Calculated properties

When WMo (space group No. 65) (-3.6% biaxial strain in the (001) plane) is calculated with WC, the volume per atom is 15.1 Å³/atom.

We ran MACE-MPA-0 (machine-learned potential) on Zn$_2$PbAs (space group No. 6) (remark: doubtful) and found that its lowest q = 0 optical phonon frequency ν$_{opt}$ (minus sign if imaginary) is 33.30 1/cm.

When LaYTi$_2$O$_6$ (space group No. 225) is calculated with RPBE, the theoretical energy gap is 0.00 eV.

We ran WC on 21R-SiC and found that its directionally averaged hole effective mass (harmonic mean) is 0.634 m_0. When SiC (α, P63mc) is measured, the hole mass is 1 m_e (weighted average).

When NiSi (space group No. 194) is calculated with MACE-MPA-0 (machine-learned potential), the volume per atom is 12.7 Å³/atom. Experimentally, NiSi (Pnma) has a volume of 12.15 Å³/atom (diffraction).

We ran MACE-MPA-0 (machine-learned potential) on HfMn$_3$Fe$_3$SiGe$_5$ (space group No. 3) (-1.6% biaxial strain in the (100) plane) and found that its strain energy per atom is 6.652 meV per atom and its average of the two in-plane principal stresses (tension taken as positive) is -5.034 GPa.

We ran rev-vdW-DF2 on TiTa (space group P-6m2) and found that its average DOS within approximately ±0.2 eV of the Fermi level is 1.501 states/eV per atom and its mean magnitude of the group velocity on the Fermi surface is 3.109 10⁵ m/s.

When ZrSiC$_2$ (space group No. 186) (+3% biaxial strain in the (0001) plane) is calculated with DFT-PBEsol, the out-of-plane strain normal to (0001) is -1.654 %.